Computed values

r2SCAN meta-GGA gives BeCN2 (No. 122) a volume of 9.4 Å³/atom.
r2SCAN meta-GGA gives KCaZr2F11 (P-1) a volume of 16.5 Å³/atom.
DFT (PBE) gives scheelite-type PWO a formation energy per atom of -1.94 eV atom⁻¹. When PbWO4 (I41/a) is measured, the formation enthalpy is -1121 kJ/mol, or -1.937 eV/atom (298 K, Kubaschewski's thermochemical tables).
r2SCAN meta-GGA predicts that B2CCo3Mn3 (No. 174) has a formation energy per atom of -0.23 eV atom⁻¹.
r2SCAN meta-GGA predicts that CaF6Sn (No. 63) has a net spin moment of 0.00 Bohr magnetons per atom.
HSE06 hybrid DFT gives MoNbO6Sr2 (No. 87) a calculated smallest valence-to-conduction band separation at the same k-point of 1.72 eV and a volumetric mass density of 5.92 g/cm³.
r2SCAN meta-GGA gives AgGdIn6 (No. 225) a formation energy per atom of -0.20 eV atom⁻¹.
DFT (PBE) gives Au2Ca (No. 74) a net spin moment of 0.00 Bohr magnetons per atom.
r2SCAN meta-GGA predicts that Pa2Ru2Sn (No. 141) has a calculated energy band gap of 0.00 eV.
r2SCAN+rVV10 gives Cu2S2Tl (No. 139) a volumetric mass density of 7.01 g/cm³, an E_compound − E_competing phases of -27 meV per atom, a cohesive energy of the solid of 3.71 eV atom⁻¹ and a total density of states (TDOS) at EF of 0.50 per eV per atom.
HSE06 hybrid DFT gives Ag2Br5La2O2 (No. 12) a calculated smallest valence-to-conduction band separation at the same k-point of 1.92 eV.
r2SCAN meta-GGA gives BePt (No. 221) a formation energy per atom of -0.77 eV atom⁻¹.